Computed values

We ran PET-OMat-S (machine-learned potential) on CaTiCu2Ge (I-4m2) and found that its formation energy per atom is -0.23 eV per atom.
We ran PET-OMat-S (machine-learned potential) on InSc2LaN (P4/mmm) and found that its atomic volume is 21.3 Å³/atom.
When Zn4S2SeTe (I-42m) is calculated with r2SCAN meta-GGA, the ρ_calc is 4.924 g/cc, the ⟨d_NN⟩ is 2.410 Å, the lattice constant a is 5.647 Å, the c is 11.26 Å and the ⟨d_NN⟩ (Zn site, 4-fold coordination) is 2.446 Å.
When TlAgSe2 (R-3m) ((11-20)-plane biaxial strain: +2.4%) is calculated with WC, the atomic volume is 23.1 Å³/atom. In the lab, unstrained TlAgSe2 (P-31m) shows a volume of 28.01 Å³/atom (diffraction).